Computed values

Formula & Space group & Case & Functional & Minimum direct G0W0 band gap (r2SCAN starting point) [eV] & ΔE$_{g}$ (direct minus fundamental, G0W0 from r²SCAN) [eV] & lab value \\
\hline
BeTe$_{4}$Zn$_{3}$ & #215 & start: r²SCAN & G₀W₀@r2SCAN & 3.04 & 0.00 & - \\
aluminum nitride & #216 & start: r²SCAN & G₀W₀@r2SCAN & 6.31 & 0.95 & AlN (F-43m): smallest direct gap 5.93 eV (film, spectroscopic ellipsometry) \\
wurtzite zinc(II) oxide & - & start: r²SCAN & G₀W₀@r2SCAN & 2.92 & 0.00 & band gap 3.3 eV (hexagonal) \\
ordered GaAs$_{0.75}$P$_{0.25}$ & #215 & start: r²SCAN & G₀W₀@r2SCAN & 1.80 & 0.00 & GaAs0.75P0.25 (alloy, F-43m): band gap 1.72 eV (film, photoluminescence) \\